SnOS in P213 / HSE06@PBE / calculated largest spacing between adjacent energy levels near the Fermi level 0.863 eV / calculated electronic gap between occupied and empty levels 0.863 eV
LaAlO3 in Cmcm, Ge_Al (site 2 of 2), 1/6 substitution / HSE06@PBE / calculated largest spacing between adjacent energy levels near the Fermi level 2.814 eV / calculated electronic gap between occupied and empty levels 1.668 eV / net μ_spin per cell 1 μ_B / largest atomic spin magnetic moment 0.176 μ_B [experiment: undoped LaAlO3 (R-3c): band gap = 5.6 eV (single crystal, optical measurement)]
InGaSeTe in P-6m2, V_Se^{×}, supercell size: 32 atoms / PBE+D3(BJ) / calculated largest spacing between adjacent energy levels near the Fermi level 0.244 eV / calculated electronic gap between occupied and empty levels 0.244 eV
AlTaO4 in I41md, Nb_Ta, 1/6 substitution / HSE06@PBE / calculated largest spacing between adjacent energy levels near the Fermi level 4.489 eV / calculated electronic gap between occupied and empty levels 4.489 eV
HfGeTe4 in Cmc21, V_Ge^{×}, supercell size: 36 atoms / DFT-HSE06 (remark: doubtful: the step to a band edge, which was taken from another method's bands, may not hold here) / calculated largest spacing between adjacent energy levels near the Fermi level 0.433 eV / calculated electronic gap between occupied and empty levels 0.000 eV [experiment: undoped HfGeTe4 (Cmc21): optical gap = 0.6 eV (assuming an indirect gap, at room temperature, from a Tauc plot of absorption)]
CdO in Fm-3m, P substituting for O, 1 in 16 / HSEsol / calculated largest spacing between adjacent energy levels near the Fermi level 0.280 eV / calculated electronic gap between occupied and empty levels 0.000 eV [experiment: undoped CdO (Fm-3m): optical gap = 2.3 eV (direct)]
ScInAl2O6 in R3 / DFT-PBE / calculated largest spacing between adjacent energy levels near the Fermi level 3.605 eV / calculated electronic gap between occupied and empty levels 3.605 eV
InGa2AlO6 in Cm, neutral Al-on-Ga antisite (site 2 of 2), 30-atom cell / HSE06@PBE / calculated largest spacing between adjacent energy levels near the Fermi level 3.810 eV / calculated electronic gap between occupied and empty levels 3.810 eV
orthorhombic SrH2 / DFT-PBEsol / calculated largest spacing between adjacent energy levels near the Fermi level 2.853 eV / calculated electronic gap between occupied and empty levels 2.853 eV
GaAl5P3As3 in P3m1, P_i^{×}, supercell size: 48 atoms / DFT-HSE06 (remark: doubtful) / calculated largest spacing between adjacent energy levels near the Fermi level 0.627 eV / net μ_spin per cell 0.500 μ_B / largest atomic spin magnetic moment 0.094 μ_B
CuHFCl in R3m, Zn substituting for Cu, under -1% of biaxial strain in the (0001) plane (on the ordered crystal's own axes), 1 in 8 / PBE+D3(BJ) / calculated largest spacing between adjacent energy levels near the Fermi level 0.974 eV / calculated electronic gap between occupied and empty levels 0.000 eV
LiF in Fm-3m, V_Li^{×}, supercell size: 54 atoms / DFT-HSE06 / calculated largest spacing between adjacent energy levels near the Fermi level 10.76 eV / calculated electronic gap between occupied and empty levels 0.000 eV / net μ_spin per cell 1 μ_B / largest atomic spin magnetic moment 0.108 μ_B [experiment: undoped LiF (Fm-3m): band gap = 13.6 eV (direct, at zone centre)]
CdHg3Te4 in P-43m, V_Te^{×}, supercell size: 32 atoms / DFT-PBEsol / calculated largest spacing between adjacent energy levels near the Fermi level 0.345 eV / calculated electronic gap between occupied and empty levels 0.345 eV
Pb2ZrTiO6 in Pm, neutral O vacancy (next to 2 Ti), 30-atom cell / HSEsol / calculated largest spacing between adjacent energy levels near the Fermi level 1.737 eV / calculated electronic gap between occupied and empty levels 1.550 eV
In3Al2As5 in Cm, Te_As (site 2 of 5), 1/15 substitution / DFT-PBE / calculated largest spacing between adjacent energy levels near the Fermi level 0.346 eV / calculated electronic gap between occupied and empty levels 0.000 eV
Ca2AsCl in P3m1, neutral Cl vacancy, 36-atom cell / HSE06@PBE / calculated largest spacing between adjacent energy levels near the Fermi level 0.814 eV / calculated electronic gap between occupied and empty levels 0.680 eV
WMoTe4 in P-6m2 / DFT-HSE06 / calculated largest spacing between adjacent energy levels near the Fermi level 1.185 eV / calculated electronic gap between occupied and empty levels 1.185 eV
Mo2SSe3 in P3m1, As_S, 1/4 substitution / DFT (LDA) / calculated largest spacing between adjacent energy levels near the Fermi level 0.259 eV / calculated electronic gap between occupied and empty levels 0.000 eV
CuGaO2 in Pna21, V_O^{×} (site 2 of 2), supercell size: 32 atoms / DFT-PBEsol / calculated largest spacing between adjacent energy levels near the Fermi level 0.416 eV / calculated electronic gap between occupied and empty levels 0.416 eV [experiment: undoped CuGaO2 (Pna21): band gap = 1.47 eV (powder, diffuse reflectance absorption edge)]
KSbSe2 in P2/c, Te_Se (site 2 of 2), 1/16 substitution / B3LYP / calculated largest spacing between adjacent energy levels near the Fermi level 2.269 eV / calculated electronic gap between occupied and empty levels 2.269 eV
K2CuAs in Cmcm, As_Cu^{×}, supercell size: 32 atoms / rSCAN / calculated largest spacing between adjacent energy levels near the Fermi level 0.665 eV / calculated electronic gap between occupied and empty levels 0.665 eV
Ge2As2Te5 in P-3m1 / PBE+D2 / calculated largest spacing between adjacent energy levels near the Fermi level 0.312 eV / calculated electronic gap between occupied and empty levels 0.312 eV
WSeS in C2/m, P substituting for S (site 1 of 2), 1 in 8 / r2SCAN+rVV10 / calculated largest spacing between adjacent energy levels near the Fermi level 0.647 eV / calculated electronic gap between occupied and empty levels 0.000 eV [experiment: WSeS (P3m1): optical gap = 1.84 eV (film, 1 layer, photoluminescence band centre)]
InAl3P4 in I-42m / RPBE / calculated largest spacing between adjacent energy levels near the Fermi level 1.744 eV / calculated electronic gap between occupied and empty levels 1.744 eV